DFT results

Al1 Au1 S2 (Pccm, orthorhombic) by PET-OMat-S+D3(BJ) (machine-learned potential) => mean atomic volume 21.6 Å³/atom
Cu2 Ga2 S1 Se2 Te1 (C2, monoclinic) by HSE06 => ΔH_f -0.59 eV/atom
Ge2 Ta3 Zr1 (I4mm, tetragonal) by PBEsol => bulk modulus B 179 GPa
O5 Ta2 (Pmmn, orthorhombic), ε_biax = +4.5% in the (001) plane by SevenNet-l3i5+D3(BJ) (machine-learned potential) => mean atomic volume 15.2 Å³/atom [observed: unstrained O5 Ta2 (Pmmm): volume 12.73 Å³/atom (diffraction)]
Al1 Cu4 Sc1 Ti1 Zn1 (P4/mmm, tetragonal) by r²SCAN => 300 K lattice-scattering resistivity in the basal plane 18.90 μΩ cm, ρ_c (phonon-limited, 300 K) 18.58 μΩ cm, λ_e-ph 0.265, average distance an electron travels between collisions at 300 K 8.807 nm
Al1 Mo1 (Cmcm, orthorhombic) by r2SCAN-L => density of states N(E) averaged over approximately E_F ± 0.2 eV 0.722 states/eV per atom, average v_F 3.577 10⁵ m/s
Mo1 Rh1 V2 (P4/mmm, tetragonal) by r2SCAN+SOC => ΔH_f -0.26 eV/atom
Mo5 Ta1 (Cmmm, orthorhombic), at 15 GPa by r²SCAN => calculated band-gap energy 0.00 eV